Calculated properties

| formula | space group | case | measured | theory | remark | result |
|---|---|---|---|---|---|---|
| ZrBrCl | P4/nmm | on the lattice of TiBrCl | - | DFT-PBE | - | density of electronic states g(E) within roughly 0.2 eV on either side of the Fermi level 1.566 states/eV per atom |
| Fe1 H1 S2 | No. 63 | at 3 GPa | - | DFT-PBE | doubtful | density of electronic states g(E) within roughly 0.2 eV on either side of the Fermi level 0.792 states/eV per atom |
| HBr | I4mm | - | HBr (Cmc21): volume = 23.36 Å³/atom (diffraction) | r²SCAN+D3(BJ) | doubtful | cell volume per atom 23.6 Å³/atom |
| Cu2 Sb3 Sn1 | No. 38 | at 1.5 GPa | - | DFT (LDA) | - | density of electronic states g(E) within roughly 0.2 eV on either side of the Fermi level 0.423 states/eV per atom |
| Ge1 N4 Si2 | No. 9 | uniaxial [010] strain of -2.4%, laterally clamped | - | DFT-PBE | - | uniaxial stress (+ tensile, − compressive) -10.90 GPa |
| rock-salt TaC | Fm-3m | - | volume = 11.04 Å³/atom (diffraction) | DFT-PBE | - | cell volume per atom 11.2 Å³/atom |
| CaGa2S4 | Cccm | -1.5% uniaxial strain along [100] | - | DFT-PBEsol | - | energy relative to the unstrained structure 1.932 meV per atom; uniaxial stress (+ tensile, − compressive) -1.840 GPa |
| K3 Li4 Na1 S4 | No. 215 | - | - | DFT-r2SCAN | - | theoretical Eg 3.21 eV |
| Mo1 Nb2 O8 V1 | No. 6 | - | - | DFT-PBEsol | - | enthalpy of formation -2.45 eV/atom |
| O8 Si3 Sn1 | No. 12 | +2% [010] uniaxial strain | - | DFT-PBE | - | cell volume per atom 9.1 Å³/atom |
| h-BN | P63/mmc | - | highest zone-centre phonon = 1366 cm⁻¹ (hexagonal, AA' stacking, Raman spectroscopy) | rev-vdW-DF2 | without LO-TO splitting | maximum zone-center phonon frequency (no LO-TO splitting) 1346 cm⁻¹ |
| Hf1 O4 Zr1 | No. 4 | under biaxial strain of +1.6% in the (100) plane, other dimensions fixed | - | DFT-PBE | doubtful | harmonic mean of the directional hole effective masses 2.748 m₀ |